Calculated properties

rock-salt rubidium fluoride (Fm-3m, no. 225), -1% biaxial strain in the (110) plane by PET-MAD-S 1.6 (machine-learned potential) => atomic volume 22 A^3/atom [experiment: unstrained RbF (Fm-3m): volume = 22.43 Å³/atom (diffraction)]
Bi1 Ge1 Sb1 Te4 (No. 119) by SevenNet-0 (machine-learned potential) => atomic volume 33 A^3/atom
B2 MgSc (Pm-3m, no. 221), +2% uniaxial strain along [110] by GGA-PBEsol => atomic volume 23 A^3/atom
rhombohedral Al<sub>2</sub>AsSb (R3m, no. 160), +1% biaxial strain in the (11-20) plane by GGA-PBE => atomic volume 27 A^3/atom
α-MoB2 (P6/mmm) by GGA-PBEsol => atomic volume 9 A^3/atom [experiment: volume = 8.36 Å³/atom (diffraction)]
InAl2Sb3 (P3m1), -0.5% uniaxial strain along [0001] by GGA-PBEsol => atomic volume 31 A^3/atom
rhombohedral InBN<sub>2</sub> (R3, no. 146) by PET-OMAD-S (machine-learned potential) => atomic volume 12 A^3/atom
trigonal In<sub>3</sub>PAs<sub>2</sub> (P3m1, no. 156) by LAK => atomic volume 29 A^3/atom
orthorhombic silica (Pna2<sub>1</sub>, no. 33), +3.6% uniaxial strain along [001] by non-SCC DFTB (tight binding) => atomic volume 14 A^3/atom [experiment: unstrained SiO2 (P3221): volume = 13.03 Å³/atom (diffraction)]
WTeO6 (P4/mmm) by SevenNet-0 (machine-learned potential) => atomic volume 14 A^3/atom
cubic LuNiP (F-43m, no. 216) by PBE+U => atomic volume 16 A^3/atom
simple cubic Bi (Pm-3m) by PW91 => atomic volume 35 A^3/atom [experiment: Bi (R-3m): volume = 35.39 Å³/atom (diffraction)]
trigonal TaNbMo<sub>2</sub>C<sub>2</sub> (P3m1, no. 156) by WC => atomic volume 13 A^3/atom
trigonal Sn<sub>7</sub>Si<sub>5</sub> (P3m1, no. 156), -2.4% uniaxial strain along [11-20] by GGA-PBEsol => atomic volume 28 A^3/atom
monoclinic AlW<sub>2</sub>Mo<sub>3</sub> (Pm, no. 6), +2% biaxial strain in the (100) plane by r²SCAN => atomic volume 16 A^3/atom
rhombohedral TiNb (R-3m, no. 166) by GGA-PBEsol => atomic volume 17 A^3/atom
tetragonal NaCuCdTe<sub>2</sub> (P-4m2, no. 115) by PET-OMat-S (machine-learned potential) => atomic volume 29 A^3/atom
tetragonal SRO (I4/mcm, no. 140) by GGA-PBE => atomic volume 12 A^3/atom [experiment: SrRuO3 (Pnma): volume = 12.08 Å³/atom (diffraction)]
C54 TiSi2 (Fddd), -1% uniaxial strain along [001] by PET-OMAD-S (machine-learned potential) => atomic volume 14 A^3/atom [experiment: unstrained TiSi2 (Fddd): volume = 14.14 Å³/atom (diffraction)]
cubic perovskite cesium calcium bromide (Pm-3m, no. 221) by GGA-PBE => atomic volume 38 A^3/atom
hexagonal Ge<sub>3</sub>Si (P-6m2, no. 187) by r²SCAN => atomic volume 22 A^3/atom
Hf3Ni2Si3 (Cmcm), +1% biaxial strain in the (001) plane by r²SCAN => atomic volume 15 A^3/atom [experiment: unstrained Hf3Ni2Si3 (Cmcm): volume = 15.35 Å³/atom (diffraction)]
monoclinic Hf<sub>3</sub>MoN<sub>2</sub> (Cc, no. 9) by GGA-PBE => atomic volume 14 A^3/atom
GeZrO4 (Cmmm) by WC => atomic volume 11 A^3/atom [experiment: GeZrO4 (I41/a): volume = 10.41 Å³/atom (diffraction)]
hexagonal InSn (P6<sub>3</sub>/mmc, no. 194) by DFT-LDA => atomic volume 28 A^3/atom
trigonal SnPt<sub>2</sub>Te<sub>6</sub> (P-3m1, no. 164), -2.4% uniaxial strain along [0001] by optB88-vdW => atomic volume 28 A^3/atom
orthorhombic Fe<sub>2</sub>OF<sub>3</sub> (Cmcm, no. 63), -0.5% biaxial strain in the (001) plane by GGA-PBE (remark: not the ground state) => atomic volume 12 A^3/atom
In2AlAs3 (Pm), -2.4% uniaxial strain along [100] by GGA-PBEsol => atomic volume 26 A^3/atom
hexagonal SnGe (P6<sub>3</sub>/mmc, no. 194), at 4.5 GPa by MACE-MPA-0 (machine-learned potential) => atomic volume 23 A^3/atom
monoclinic GeSi<sub>2</sub>N<sub>4</sub> (Cc, no. 9), +0.8% uniaxial strain along [100] by GGA-PBE => atomic volume 10 A^3/atom
trigonal Cd<sub>2</sub>HgSeTe<sub>2</sub> (P3m1, no. 156) by r²SCAN => atomic volume 33 A^3/atom
tetragonal FeNi<sub>6</sub>Al (P4/mmm, no. 123) by SevenNet-0 (machine-learned potential) => atomic volume 11 A^3/atom